DFT results

AgC2N3 (space group Cmcm), +2% strain along [001], no Poisson relaxation by GGA-PBEsol => mean electron effective mass 0.39 electron masses
C34H22S4 (space group C2/m), at 0.5 GPa by CHGNet 0.3.0+D3(BJ) (machine-learned potential) (remark: doubtful: it relaxed to a cell whose proportions differ from the given one's by over 8%) => volume 10 Å³ per atom [expt.: C34H22S4 (C2/m) at ambient pressure: volume = 11.16 Å³/atom (150 K, diffraction)]
LaMnIrP2 (space group F222) by r2SCAN meta-GGA => calculated band gap 0.0 eV
Ni9ZnGa2 (space group P4/mmm) by MS1 (remark: doubtful: it includes the strain energy of another functional's geometry) => formation energy -0.2 eV per atom